DFT results

At the r2SCAN level, HfSi2O6 (C222) (-0.8% biaxial strain in the (100) plane) shows a calculated direct band gap of 5.688 eV.
According to HSE06@PBE, ordered Sn0.5Ge0.5O2 (Cmmm) (+0.75% uniaxial strain along [010]) has a calculated direct band gap of 2.308 eV.
According to PBE0, Ba2AgSb (Fm-3m) has a calculated direct band gap of 1.454 eV.
At the GW (G0W0 from PBE) level, cubic CaTiO3 (Pm-3m) shows a calculated direct band gap of 3.852 eV. When CaTiO3 (orthorhombic perovskite, Pnma) is measured, the smallest direct gap is 3.5 eV (Gamma-Gamma, approximate).
According to PBE, In2AlP3 (P3m1) (+0.8% uniaxial strain along [0001]) has a calculated direct band gap of 1.014 eV.
At the HSEsol level, CaPtF6 (R-3) shows a calculated direct band gap of 4.702 eV.
According to r²SCANh, ordered SrHf0.5Zr0.5O3 (P4/m) has a calculated direct band gap of 5.047 eV.
At the PBE level, ordered PbHf0.5Ti0.5O3 (Pmm2) (+1.6% biaxial strain in the (001) plane) shows a calculated direct band gap of 2.320 eV.
According to HSE06@PBE, Li2HgSi2O6 (R-3) has a calculated direct band gap of 3.482 eV.
At the HSE06 level, rutile GeO2 (P42/mnm) shows a calculated direct band gap of 3.094 eV. In experiments on it, the band gap is 4.6 eV (rutile, single crystal, spectroscopic ellipsometry).
According to PBEsol, Na2CdSnO4 (I-4m2) (at 3 GPa) has a calculated direct band gap of 1.976 eV.
At the HSE06@PBE level, ordered CdSe0.25Te0.75 (P3m1) (+1% biaxial strain in the (0001) plane) shows a calculated direct band gap of 1.037 eV.
According to GW (G0W0 from PBE), Pb2SiO4 (I4/mmm) has a calculated direct band gap of 2.761 eV.
According to HSE06@PBE, InGaAl4N6 (P3m1) has a calculated direct band gap of 2.613 eV.
At the LDA level, Sc2In2GaN5 (R3m) (-1% biaxial strain in the (0001) plane) shows a calculated direct band gap of 1.310 eV.
According to PBE0@PBE, GaAl4P5 (Cm) (-2% biaxial strain in the (001) plane) has a calculated direct band gap of 3.466 eV.